Calculations on orthorhombic GaIn₃Sb₂As₂ (Pmm2) with DFT (PBEsol) yield a lattice parameter a of 4.392 Å, a cell length b of 8.751 Å, a c lattice constant of 6.210 Å, a ρ_calc of 5.619 g/cm^3, an average nearest-neighbor distance of 2.617 Å and a mean nearest-neighbour (NN) distance of arsenic for a coordination number of 4 of 2.627 Å.
With DFT (PBEsol), we obtain for Ba substituting for Cs in CsRb3H4 (Pm-3m) (1 in 4) a lattice parameter a of 5.985 Å, an avg. dopant–NN distance (6 neighbors) of 2.718 Å and a ΔV_atom/V_atom of -2.120 %.
Calculations on rhombohedral SnBiSbTe₄ (R3m) with rev-vdW-DF2 yield a lattice parameter a of 4.404 Å, a c lattice constant of 41.75 Å, a ρ_calc of 6.819 g/cm^3, an average nearest-neighbor distance of 3.102 Å and a mean interlayer distance of 13.92 Å.
With DFT (PBEsol), we obtain for Al(Cu) in tetragonal CuCr₂Se₄ (I4₁/amd) (1 out of 4) a lattice parameter a of 7.276 Å, a c lattice constant of 10.28 Å, an avg. dopant–NN distance (4 neighbors) of 2.397 Å and a ΔV_atom/V_atom of 2.186 %.
Experimentally, CsGeCl3 (hexagonal) has a density of 3.15 g/cm³ (298 K). Calculations on CsGeCl3 (R3m) with DFT (PBEsol) yield a lattice parameter a of 7.480 Å, a c lattice constant of 9.220 Å, a ρ_calc of 3.478 g/cm^3, an average nearest-neighbor distance of 2.684 Å and a mean nearest-neighbour (NN) distance of germanium for a coordination number of 3 of 2.419 Å.
Experiment gives unstrained WS2 (tungstenite, P63/mmc) a = 3.18 Å. Calculations on tungstenite (tungsten disulfide) (P6₃/mmc) (with +3% equibiaxial strain applied parallel to (0001)) with PBE+D3(BJ) yield a lattice parameter a of 3.248 Å and a c lattice constant of 12.01 Å.
Calculations on Si(B) (site 1 of 3) in monoclinic B₃Al₄NAs₆ (Cm) (1 out of 9) with DFT (PBEsol) yield a lattice parameter a of 6.290 Å, a cell length b of 3.632 Å, a c lattice constant of 21.43 Å, an avg. dopant–NN distance (4 neighbors) of 2.405 Å and a ΔV_atom/V_atom of 2.182 %.
With DFT (PBE), we obtain for orthorhombic Nb₄C₃N (Fmm2) a lattice parameter a of 5.738 Å, a cell length b of 6.068 Å and a c lattice constant of 10.50 Å.
With DFT (PBEsol), we obtain for monoclinic Mg₂SnGeN₄ (Pc) a lattice parameter a of 5.332 Å, a cell length b of 6.776 Å, a c lattice constant of 5.691 Å, a ρ_calc of 4.780 g/cm^3, an average nearest-neighbor distance of 1.967 Å and a β (conventional cell) of 90.02 degrees.
Calculations on Al(Zn) (site 3 of 3) in hexagonal CdZn₅ (P-6m2) (1 out of 20) with DFT (r2SCAN) yield a lattice parameter a of 2.855 Å, a c lattice constant of 13.34 Å, an avg. dopant–NN distance (12 neighbors) of 2.774 Å and a ΔV_atom/V_atom of 0.700 %.
With DFT (PBEsol), we obtain for W(Mo) in triclinic Rb₂MoO₄ (rubidium molybdate) (P-1) (1 out of 4) a lattice parameter a of 6.232 Å, a cell length b of 7.107 Å, a c lattice constant of 7.823 Å, an avg. dopant–NN distance (4 neighbors) of 1.794 Å and a ΔV_atom/V_atom of 0.321 %.
Measurements on CuAlS2 (I-42d) find a = 5.323 Å. With DFT (r2SCAN), we obtain for chalcopyrite copper aluminum disulfide (I-42d) a lattice parameter a of 5.293 Å and a c lattice constant of 10.46 Å.
Calculations on HfNi2Sb (P63/mmc) with DFT (r2SCAN) yield a lattice parameter a of 4.174 Å and a c lattice constant of 8.224 Å.
With DFT (PBEsol), we obtain for Cd(Pd) in cubic Pd (palladium) (Fm-3m) (1 out of 27) a lattice parameter a of 3.885 Å, an avg. dopant–NN distance (12 neighbors) of 2.759 Å and a ΔV_atom/V_atom of 0.958 %.
With DFT (r2SCAN), we obtain for TiSn3S8 (R-3m) a lattice parameter a of 7.371 Å and a c lattice constant of 17.49 Å.
Experiment gives LiYS2 (R-3m) a = 3.898, c = 18.56 Å. Calculations on rhombohedral LiYS₂ (R-3m) with DFT (PBEsol) yield a lattice parameter a of 3.862 Å and a c lattice constant of 18.21 Å.